Crystal	Space group	Case	Method	Remark	Result	measured
Ag₂F₅	No. 15	(100) facet, slab thickness = 13.5 Å	rev-vdW-DF2	-	D(E) averaged from about 0.2 eV below to about 0.2 eV above EF 0.383 states/eV per atom	-
CsInBiH	No. 156	(11-20) facet, slab thickness = 7.1 Å	AM05	-	γ_surf 0.30 J m-2	-
chalcopyrite silver thiogallate	No. 122	Zr substitutional on Ga, with 25% zirconium	HSE12	-	calculated maximum gap around the Fermi energy 1.607 eV; calculated occupied-unoccupied gap 0.478 eV; net spin magnetic moment per cell 1 μB; highest spin magnetic moment among all atomic sites 0.618 μB	undoped AgGaS2 (I-42d): band gap = 2.67 eV (powder, UV-visible diffuse reflectance)
Mg3La3Au2In	P-62m	-	DFT (PBEsol)	without LO-TO splitting	highest phonon wavenumber at q = 0 (without LO–TO splitting) 255 cm⁻¹	-
SrZn₂Ge₂	No. 129	-	rev-vdW-DF2	doubtful: it includes the strain energy of another functional's geometry	formation energy -0.37 eV atom⁻¹	-
SrPd2Si2	I4/mmm	(100) surface, 8.5 Å film	hybrid DFT (HSE06)	-	calculated band-gap energy 0.00 eV	-
AgCu₃	No. 166	-	PET-OMat-S (machine-learned potential)	-	elastic stiffness constant C44 28.40 GPa; VRH Poisson's ratio 0.372; polycrystalline longitudinal sound velocity 4.271 km/s; transverse wave speed cT in a polycrystalline solid 1.929 km/s; Debye temperature from elastic constants 272.1 K	-
Y₆NiIn₂	No. 189	Ta substitutional on Y (14-fold site), 1 of 18 replaced	r²SCAN+SOC	-	D(E) averaged from about 0.4 eV below to about 0.4 eV above EF 1.132 states/eV per atom	-
PdCrO₄	No. 65	-	DFT (PBEsol)	-	magnetization M 0.24 μB/atom	-
Co₃Se₄O₁₀Cl₂	No. 12	-	hybrid DFT (HSE06)	-	calculated maximum gap around the Fermi energy 3.913 eV; calculated occupied-unoccupied gap 3.913 eV; highest spin magnetic moment among all atomic sites 2.728 μB	-
Y2Ni4GeAs3	P-4m2	Co substituting for As (5-fold site), 8.33% Co	DFT (r2SCAN)	-	D(E) averaged from about 0.4 eV below to about 0.4 eV above EF 0.497 states/eV per atom; spin polarisation near the Fermi level -7.90 %; net spin magnetic moment per cell 2.824 μB; highest spin magnetic moment among all atomic sites 1.982 μB	-
WMn₂Si	No. 225	-	PET-OMat-S (machine-learned potential)	-	polycrystalline shear modulus in the Voigt-Reuss-Hill approximation 122.3 GPa; Hill-averaged Young's modulus 319.2 GPa; elastic stiffness constant C11 436.5 GPa; elastic stiffness constant C12 190.4 GPa; elastic stiffness constant C44 121.9 GPa; VRH Poisson's ratio 0.305	-
Pt₂ZnSi₂	No. 12	(110) facet, slab thickness = 16.5 Å	N12	-	D(E) averaged from about 0.2 eV below to about 0.2 eV above EF 0.282 states/eV per atom	-
BeZnSi2P4	Ama2	-	DFT (r2SCAN)	doubtful: the gap is so narrow that the bands may be crossed or inverted	calculated band-gap energy 0.07 eV	-
Tl5F3Br2	C2/m	O substituting for F (4-fold site), 1 in 9	DSH	doubtful	calculated maximum gap around the Fermi energy 1.957 eV	-
UNiB4	I4/mmm	-	vdW-DF2	-	D(E) averaged from about 0.4 eV below to about 0.4 eV above EF 0.922 states/eV per atom; spin polarisation near the Fermi level 36.41 %; highest spin magnetic moment among all atomic sites 1.347 μB	-
La4IrPdTe2	P2/m	neutral La vacancy (next to 1 Ir, 2 Pd and 3 Te), 32-atom cell	hybrid DFT (HSE06)	-	D(E) averaged from about 0.4 eV below to about 0.4 eV above EF 0.515 states/eV per atom	-
BaMg	-	(101) surface slab, thickness: approx. 12 Å	HSEsol+SOC	-	D(E) averaged from about 0.2 eV below to about 0.2 eV above EF 0.818 states/eV per atom	-
MgScCrS₄	No. 74	Ti substitutional on Sc, 1 of 4 replaced	hybrid DFT (HSE06)	doubtful	calculated maximum gap around the Fermi energy 1.648 eV	-
WMo₂Co₂	No. 107	(110) facet, slab thickness = 10.9 Å	DFT (PBEsol)	doubtful	work function 4.92 eV	-
α-Cu3V2O8	P-1	Au substituting for Cu (4-fold site), 1 in 6	DFT (r2SCAN)	-	ΔE_sub 1.81 eV	-
Ta₅WSn₂	No. 115	-	RPA@r²SCAN	-	formation energy -0.08 eV atom⁻¹	-
IrCoGe4	P4/mmm	(101) surface, 13.3 Å film	r²SCAN+rVV10	-	D(E) averaged from about 0.2 eV below to about 0.2 eV above EF 0.430 states/eV per atom	-
Sc₂RuSn	No. 123	(110) facet, slab thickness = 6.8 Å	HSE03	-	calculated band-gap energy 0.00 eV	-